{"formula": "CrCd2O4", "sg": "#69", "xc": "DFT (r2SCAN)", "remark": "not the ground state", "net moment [μB/atom]": 0.00}
{"formula": "Ni5Au2", "sg": "C2/m", "case": "-3% biaxial strain in the (001) plane", "xc": "EAM (force field)", "volume [Å³/atom]": 12.4}
{"formula": "Zr2CN", "sg": "#123", "case": "+2.4% (001) biaxial strain, out-of-plane dimension fixed", "xc": "DFT (PBE)", "density of states within about 0.2 eV of the Fermi level [states/eV per atom]": 0.266, "mean Fermi velocity [10⁵ m/s]": 7.698, "energy relative to the unstrained cell [meV/atom]": 24.58, "mean in-plane stress, positive in tension [GPa]": 12.41}
{"formula": "ZnHg2MgS4", "sg": "#25", "xc": "HSE06@PBE", "calculated smallest direct gap [eV]": 1.609}
{"formula": "Th3Ge2", "sg": "#127", "case": "under biaxial strain of -1.5% in the (001) plane", "xc": "DFT (r2SCAN)", "lattice constant a [Å]": 7.878, "lattice constant c [Å]": 4.223, "density [g/cm³]": 10.66, "mean distance to the nearest neighbour [Å]": 2.928, "shortest distance from Th to its first shell of neighbours [Å]": 3.084, "longest distance from Th to its first shell of neighbours [Å]": 3.585, "experiment": "unstrained Th3Ge2 (P4/mbm): a = 7.96, c = 4.167 Å (x-ray diffraction); unstrained Th3Ge2 (tetragonal, P4/mbm): density 10.48 g/cm³"}
{"formula": "NbKO3", "sg": "#99", "xc": "DFT (PBE)", "volume [Å³/atom]": 13.4, "experiment": "volume 12.98 Å³/atom (diffraction)"}
{"formula": "Co4InGe", "sg": "P-6m2", "xc": "DFT (PBE)", "volume [Å³/atom]": 12.9}
{"formula": "B2NP", "sg": "#187", "xc": "GFN1-xTB (tight binding)", "remark": "doubtful: it relaxed to a cell whose proportions differ from the given one's by over 8%", "elastic constant C44 [GPa]": 4.17, "Poisson's ratio (Hill average)": 0.420}
{"formula": "ZrNbSr2O6", "sg": "#87", "xc": "optB88-vdW", "density of states within about 0.2 eV of the Fermi level [states/eV per atom]": 0.235}
{"formula": "Ti2PbSrO6", "sg": "#25", "case": "under biaxial strain of -0.75% in the (010) plane", "xc": "DFT (PBE)", "remark": "doubtful", "mean electron mass [m_e]": 0.65}
{"formula": "SiGe", "sg": "#166", "xc": "SevenNet-0 (machine-learned potential)", "remark": "without LO-TO splitting", "top optical phonon [cm-1]": 363, "experiment": "Si0.5Ge0.5 (diamond-type random alloy, Fd-3m): highest zone-centre phonon 490 cm⁻¹ (film, 300 K, Raman scattering)"}
{"formula": "LaO", "sg": "Fm-3m", "case": "on the lattice of CeO", "xc": "PET-OMat-S (machine-learned potential)", "remark": "without LO-TO splitting", "top optical phonon [cm-1]": 372}
{"formula": "LiKTe", "sg": "#129", "case": "under biaxial strain of +3% in the (001) plane", "xc": "PET-OMAD-S (machine-learned potential)", "volume [Å³/atom]": 30.0, "experiment": "unstrained LiKTe (P4/nmm): volume 30.12 Å³/atom (diffraction)"}
{"formula": "In6Ga6TeS2Se9", "sg": "P31m", "case": "+1.2% biaxial strain in the (0001) plane", "xc": "PET-MAD-S 1.6+D3(BJ) (machine-learned potential)", "volume [Å³/atom]": 27.4}
{"formula": "AlScO3", "sg": "C2/m", "xc": "RPBE", "energy of formation [eV/atom]": -3.11}
{"formula": "ZnSnSe2", "case": "two-dimensional crystal", "xc": "DFT (PBE)", "remark": "doubtful", "ionization energy [eV]": 6.18}